We ran r2SCAN+rVV10 on cubic LiTe<sub>3</sub> (space group Im-3m, No. 229) and found that its atomic volume is 28.4 A^3/atom. In experiments on LiTe3 (P-3c1), the volume is 29.25 Å³/atom (diffraction).
When orthorhombic Mg<sub>4</sub>ScPS<sub>4</sub> (space group Cmmm, No. 65) is calculated with an optimally tuned hybrid (PBE-based), the computed band gap indirectness (E<sub>dir</sub> − E<sub>g</sub>) from the optimally tuned hybrid is 0.00 eV, the optimally tuned short-range exact-exchange fraction is 21.6 % and the spread Ω of the Wannier function used in the optimal tuning is 3.00 Å².
When Na5H(OH)4 (space group C2) is calculated with r2SCAN, of the electrons alone, at long wavelengths, the refractive index (RI) is 1.544 and the Δn is 0.018.
When tetragonal Mg<sub>8</sub>SiTe (space group P4mm, No. 99) is calculated with r2SCAN meta-GGA, the computed E<sub>g</sub> is 0.00 eV.
We ran r2SCAN meta-GGA on tetragonal Zr<sub>4</sub>CON<sub>2</sub> (space group I4/mmm, No. 139) and found that its magnetization M is 0.00 Bohr magnetons per atom.
We ran r2SCAN meta-GGA on LiCe2HO3 (space group Immm) (remark: the magnetic order is undecided) and found that its largest atomic magnetic moment is 0.89 μ_B, its J<sub>s</sub> is 0.00 T and its FM stabilisation energy against the most favourable competing order is 0.0 meV per magnetic atom.
When orthorhombic PdBr<sub>2</sub>F (space group Immm, No. 71) is calculated with r2SCAN+rVV10, the atomic volume is 21.6 A^3/atom.
We ran DFT (PBEsol) on Li2RhBi (space group F-43m) and found that its formation enthalpy is -0.37 eV per atom.